compound, space group, case, method, result, experiment
C4H8N2O2Se, P-1, at 3 GPa, rVV10, cell volume per atom 8.5 Å^3/atom, -
2H-ZnSe, -, uniaxial strain ∥ [11-20]: +1.5%, r2SCAN, harmonic average of the effective mass of holes over crystal directions 0.357 m_0; elastic strain energy 1.249 meV atom⁻¹; uniaxial stress (tension positive) 1.166 GPa, "unstrained ZnSe (zincblende, F-43m): hole mass 0.6 m_e (300 K)"
orthorhombic Cu2ZnGeTe4, #39, -, HSE06, computed VBM–CBM gap 0.00 eV, -
tetragonal CuAlTe2, #122, -, HSE06, computed VBM–CBM gap 2.21 eV, band gap 2.06 eV